Computed values

Li5GaSe4 [P-42m] | HSEsol | calculated minimum direct band gap 3.45 eV | density 3.30 g/cm³ | energy above the lowest-energy combination of other phases 37 meV/atom; vs measured: Li5GaSe4 (monoclinic Li5GaS4-type, P21/m): band gap 3.2 eV (powder, diffuse reflectance spectroscopy)
thortveitite (Sc2Si2O7) [C2/m] | HSE06 hybrid DFT | calculated minimum direct band gap 6.58 eV
monoclinic AlHfO2N [C2/m] | r2SCAN meta-GGA | calculated minimum direct band gap 3.63 eV
orthorhombic Ag2BiSbSe4 [Imma] | HSE06 hybrid DFT | calculated minimum direct band gap 1.47 eV
RaO [Fm-3m] | HSE06 hybrid DFT | calculated minimum direct band gap 3.07 eV
monoclinic PBr4 [Cm] | r2SCAN+D4 | calculated minimum direct band gap 2.22 eV
AgPS [I-4] | r2SCANh | calculated minimum direct band gap 2.61 eV | density 3.84 g/cm³
monoclinic MoP2O7 [P21] | r2SCAN meta-GGA | calculated minimum direct band gap 0.59 eV
tetragonal potassium zinc hydride K3ZnH5 [I4/mcm] | GGA-PBE | calculated minimum direct band gap 3.75 eV
orthorhombic thallium barium bromide TlBaBr3 [Pnma] | HSE06 hybrid DFT | calculated minimum direct band gap 4.73 eV
rhombohedral iron aluminum fluoride FeAlF6 [R-3] | HSE06 hybrid DFT | calculated minimum direct band gap 5.63 eV
LaHfSbO6 [P6322] | HSE06 hybrid DFT | calculated minimum direct band gap 5.55 eV
K2Au2P2Se6 [C2/m] | HSE06 hybrid DFT | calculated minimum direct band gap 1.82 eV; vs measured: band gap 1.93 eV (powder, 295 K, diffuse reflectance absorption edge)
Na5InS4 [Pmmn] | r2SCAN meta-GGA | calculated minimum direct band gap 2.87 eV
CdI2-type GeI2 [P-3m1] | HSE06 hybrid DFT | calculated minimum direct band gap 2.78 eV; vs measured: band gap 2.59 eV (optical measurement)
TlC19F5 [P1], no spin | r2SCAN+rVV10 | calculated minimum direct band gap 0.08 eV
Ba3Sc2O5Cl2 [I4/mmm] | HSE06 hybrid DFT | calculated minimum direct band gap 5.45 eV
Ruddlesden-Popper Ba3Zr2S7 [I4/mmm] | HSE06 hybrid DFT | calculated minimum direct band gap 1.57 eV; vs measured: Ba3Zr2S7 (P42/mnm): band gap 1.28 eV (single crystal, 295 K, photoluminescence peak)
orthorhombic silver magnesium fluoride Ag2MgF4 [Cmmm] | HSE06 hybrid DFT | calculated minimum direct band gap 3.28 eV | density 4.58 g/cm³ | energy above the lowest-energy combination of other phases 32 meV/atom
monoclinic hafnium tin oxide HfSnO4 [P2/c] | HSE06 hybrid DFT | calculated minimum direct band gap 5.32 eV | density 8.29 g/cm³ | energy above the lowest-energy combination of other phases 28 meV/atom
La2WO6 [C2/c] | GGA-PBE | calculated minimum direct band gap 3.77 eV
hexagonal lanthanum iron oxide La3FeO5 [P63mc] | r2SCAN+U | calculated minimum direct band gap 0.96 eV
NaGdO2 [R-3m] | GGA-PBE | calculated minimum direct band gap 3.39 eV
rhombohedral thallium lanthanum oxide TlLaO2 [R-3m] | HSE06 hybrid DFT | calculated minimum direct band gap 2.83 eV
CsTaWO6 [Imma] | HSE06 hybrid DFT | calculated minimum direct band gap 4.33 eV
KN3 [P2/m] | HSE06 hybrid DFT | calculated minimum direct band gap 5.02 eV
rhombohedral K2FeIO6 [R-3m] | HSE06 hybrid DFT | calculated minimum direct band gap 2.92 eV | density 4.44 g/cm³
orthorhombic strontium calcium silicide SrCaSi [Pnma] | HSE06 hybrid DFT | calculated minimum direct band gap 0.86 eV
K2P4O11 [C2] | HSE06 hybrid DFT | calculated minimum direct band gap 7.14 eV
monoclinic Hf2O3(SeO3) [P21/c] | HSE06 hybrid DFT | calculated minimum direct band gap 5.12 eV | calculated band gap in the presence of spin-orbit coupling 5.03 eV | density 8.41 g/cm³ | energy above the lowest-energy combination of other phases 146 meV/atom
InVO4 [Cmcm] | r2SCAN+rVV10 | calculated minimum direct band gap 3.57 eV
monoclinic lithium nickel platinum oxide Li2NiPtO4 [P2/m] | r2SCAN+U | calculated minimum direct band gap 1.68 eV